Calculated properties

FeCu in P4/mmm, #123 by PBEsol => volume 11 Å³ per atom
Mn₂NiAg in P4/mmm, #123 by rSCAN => density of states within about 0.2 eV of the Fermi level 0.407 states/eV per atom, mean Fermi velocity 5.181 10⁵ m/s, spin polarisation near the Fermi level -27.01 %, largest spin moment on one atom 3.976 μB
NaCoO₂ in P-3m1, #164 by PBEsol => formation energy -1.4 eV per atom
Ba₂BiVO₆ in P4/mmm, #123 by r²SCAN => density of states within about 0.2 eV of the Fermi level 0.152 states/eV per atom
GdRuAl₃ in Pm-3m, #221 by PBE+U => formation energy -0.5 eV per atom
ordered AlTe₀.₅Se₀.₅ in P-6m2, #187 by LDA => bulk modulus 30 GPa
ordered Ta₃Sn₀.₅Ge₀.₅ in Pm-3, #200 by PET-OMat-S (machine-learned potential) => lowest optical phonon at the zone centre (negative if imaginary) 66.94 cm⁻¹
SrTiO₃ in R3m, #160 by LDA => volume 12 Å³ per atom; vs observed: SrTiO3 (Pm-3m): volume = 11.91 Å³/atom (diffraction)